| crystal | space group | functional | cell volume per atom [Å3/atom] | lab value |
|---|---|---|---|---|
| NaGeP | P63mc | PET-OMAD-S (machine-learned potential) | 21 | - |
| LiCu2Si | Fm-3m | MACE-MPA-0 (machine-learned potential) | 12 | volume = 12.04 Å³/atom (diffraction) |
| Al₄InN₄Sb | #82 | GGA-PBEsol | 14 | - |
| BiSb2GaTe6 | Cm | HSE06+D3 | 33 | - |